First-principles data

compound & space group & case & theory & remark & result & measured \\
\hline
Mg2SeS & R-3m & Se on S's site, in the growth that favours it most & r2SCAN with HSE06 band edges & - & defect formation energy of the 0 charge state for E$_{F}$ at the valence band edge -0.08 eV & - \\
delafossite CuSmO$_{2}$ & - & (01$\bar{1}$5) facet, outermost layer half a layer of Cu, subsurface SmO$_{2}$ & r2SCAN & - & Δz of surface Cu (positive away from the slab center) -1.09 Å & - \\
Al$_{2}$Ga$_{2}$Ca & I4/mmm, #139 & (101) facet, outermost layer half a layer of Ca, subsurface Al & r2SCAN & - & Δz of surface Ca (positive away from the slab center) -0.36 Å & - \\
K3Zn2F7 & I4/mmm & (101) surface, ending in half a plane of K over F, K and F, from the bulk band edges & r2SCAN & - & electron affinity 0.90 eV & - \\
PdGeS$_{3}$ & C2/m, #12 & V$_{Pd}$ defect & r2SCAN+rVV10 with HSE06 band edges & - & unpaired-spin count for q = +2 0.00; unpaired-spin count for q = +1 1; unpaired-spin count for q = 0 0.00; unpaired-spin count for q = -1 1; unpaired-spin count for q = -2 0.00 & - \\
RhMgF$_{6}$ & C2/m, #12 & - & r2SCAN+rVV10 & - & M$_{tot}$ (monolayer) 1 μB per formula unit; layer thickness between outermost atomic planes 2.51 Å; interlayer d-spacing of the bulk 4.09 Å; shortest interlayer contact 2.83 Å & - \\
SnPbTe$_{2}$ & P4/mmm, #123 & tin vacancy hopping, ion charge: 2, path: the easiest & r2SCAN+rVV10 on a learned potential's paths & - & migration barrier 1.37 eV & - \\
silver metaphosphate & P2$_{1}$/c, #14 & F$_{O}$ defect, 4e site at (0.38, 0.73, 0.06), most favorable growth conditions for the defect & r2SCAN with HSE06 band edges & - & defect formation energy of the +1 charge state for E$_{F}$ at the valence band edge -0.88 eV; defect formation energy of the -1 charge state for E$_{F}$ at the valence band edge 4.79 eV & - \\
monoclinic hafnium dioxide & - & Y$_{Hf}$–Ta$_{Hf}$ complex & HSE06 & shallow levels aren't counted & highest stable q 1 e; lowest stable q -2 e & - \\
SiSe2 & P21/c & B on Si's site, site 4e at 0.36 0.2 0.36 & HSE06 & - & ε(+/0) − E$_{v}$ 0.40 eV; E$_{c}$ − ε(+/0) 2.85 eV; ε(0/-) − E$_{v}$ 0.84 eV; E$_{c}$ − ε(0/-) 2.41 eV & - \\
Mg2SiO4 & P-3m1 & Al on Si's site & r2SCAN with HSE06 band edges & further charges may be stable & ZPL of the conduction-band-to-defect transition (initial charge state 0) 4.59 eV; relaxation energy for electron capture in charge state 0 1.39 eV; mean phonon energy E$_{ph}$ for capture of an electron by the 0 charge state 67 meV; lower bound on the Huang–Rhys factor S for electron capture in charge state 0 20.6; classical barrier for electron capture by multiphonon emission at a center of charge 0 1.84 eV; peak emission energy E$_{em}$ for electron capture at charge 0 (if radiative) 3.20 eV & - \\
zinc-blende silicon carbide & - & V$_{Si}$–C$_{Si}$ complex & r2SCAN & C_Si–v_Si can rearrange into a lower defect; v_Si can rearrange into a lower defect & E$_{bind}$ (C$_{Si}^{0}$ + V$_{Si}^{0}$ → (C$_{Si}$–V$_{Si}$)$^{0}$, energy released on pairing) 0.44 eV; E$_{bind}$ (C$_{Si}^{0}$ + V$_{Si}^{-}$ → (C$_{Si}$–V$_{Si}$)$^{-}$, energy released on pairing) 0.32 eV & - \\
Al$_{2}$Ni$_{3}$Mn & P$\bar{3}$m1, #164 & (0001) facet, outermost layer Ni, subsurface Al & r2SCAN & - & WF 4.09 eV & - \\
In$_{2}$PdYb & Cmcm, #63 & dilute Si impurity & r2SCAN & it replaces In & ΔH$_{soln}$ (at solute saturation) 0.64 eV; relaxation volume ΔV$_{rel}$ -9.4 Å³ per solute atom & - \\
Sr3P6O6N8 & P-3 & Sr migration by the vacancy mechanism, charge: 2, path: the easiest & r2SCAN on a learned potential's paths & - & migration barrier 2.41 eV & - \\
orthorhombic bismuth triselenide & - & Bi$_{Se}$ defect, Wyckoff position 4c at (0.22, 0.25, 0.3) & r2SCAN+rVV10 with HSE06 band edges & further charges may be stable & ε(3+/+) − E$_{v}$ 0.70 eV; E$_{c}$ − ε(3+/+) 0.83 eV; ε(+/-) − E$_{v}$ 0.93 eV; E$_{c}$ − ε(+/-) 0.60 eV & - \\
beryllia & P4$_{2}$/mnm, #136 & Cu$_{Be}$ defect & r2SCAN with HSE06 band edges & further charges may be stable & unpaired-spin count for q = +1 2; unpaired-spin count for q = 0 1; unpaired-spin count for q = -1 0.00; unpaired-spin count for q = -3 0.00 & - \\
alpha-dibismuth trimolybdenum dodecaoxide & - & Pb$_{Bi}$ defect, atomic position 4e: 0.09, 0.13, 0.42 & r2SCAN with HSE06 band edges & further charges may be stable & emission linewidth at 300 K for electron capture by the 0 charge state 0.50 eV & - \\
perovskite calcium hafnium sulfide & - & (001) facet, outermost layer 2 S, subsurface S & r2SCAN & - & azimuthally averaged tensile surface stress 0.8 N/m & - \\
SnPt$_{2}$Ti$_{2}$Si & Pm, #6 & Ga$_{Si}$ defect, Wyck. 1a, frac. coords. 0.25 0 0.24, most defect-favoring growth limit & r2SCAN with HSE06 band edges & - & defect formation energy of the 0 charge state for E$_{F}$ at the valence band edge 0.38 eV; defect formation energy of the -1 charge state for E$_{F}$ at the valence band edge 0.41 eV & - \\
Ni$_{2}$CuAgF$_{8}$ & Cmmm, #65 & (110) facet, outermost layer 2 F, subsurface AgCu & r2SCAN & - & WF 7.57 eV & - \\
Pb2ZrTiO6 & I4mm & - & r2SCAN & - & mean atomic volume 13.6 Å³ per atom & - \\
rock-salt NaCl & Fm-3m & (100) surface, ending in NaCl over NaCl, from the bulk band edges & HSE06 & - & electron affinity 1.01 eV & NaCl (Fm-3m): electron affinity = 0.8 eV (published photoelectric threshold minus luminescence-excitation gap) \\
zinc-blende ZnTe & - & migration of the germanium interstitial, neutral & r2SCAN & The lowest form's or the saddle's largest moves, in the smaller cell and then in HSE06, add up to over 0.8 Å, so HSE06's value is less sure; this method missed its lab check & migration barrier in all three dimensions 0.45 eV & - \\
Hf$_{3}$Gd$_{4}$O$_{12}$ & P$\bar{1}$, #2 & (111) facet, outermost layer O, subsurface O and O, from the bulk band edges & r2SCAN & - & VBM depth below vacuum 6.47 eV & - \\
V$_{2}$CuSrO$_{7}$ & Pnma, #62 & (101) facet, outermost layer 2 O, subsurface Cu (out of CuV), V (out of CuV), 2 O and 2 O & r2SCAN & - & filled surface-state level above E$_{v}$ 0.18 eV; surface LUMO depth below the bulk conduction band minimum 0.26 eV; azimuthally averaged tensile surface stress -0.1 N/m & - \\
GeO2 & - & Zn migration by the interstitial mechanism, α-quartz, charge +2 & r2SCAN & this method missed its lab check & migration barrier along [0 0 1] 0.20 eV & - \\
zinc-blende gallium(III) arsenide & - & H$_{i}$–In$_{Ga}$ complex & r2SCAN & - & ε(+/-) − E$_{v}$ 0.66 eV & - \\
Y$_{4}$GeS$_{3}$ & I4/mmm, #139 & (101) facet, outermost layer half a layer of YS, subsurface YS and YGe & r2SCAN & - & azimuthally averaged tensile surface stress 0.9 N/m & - \\
α-quartz silicon dioxide & P3$_{2}$21, #154 & Cu$_{i}$–Al$_{Si}$ complex & HSE06 & - & total spin moment for q = +1 1 μ_B; total spin moment for q = 0 0 μ_B & - \\
LiCaSi2 & Pnma & (100) surface, ending in half a plane of Li over Ca & r2SCAN & - & surface energy 0.86 J/m^2 & - \\
ScAgSe$_{2}$ & P$\bar{3}$m1, #164 & Zr$_{Sc}$ defect & r2SCAN with HSE06 band edges & - & ε(+/0) − E$_{v}$ 1.28 eV; E$_{c}$ − ε(+/0) 0.24 eV & - \\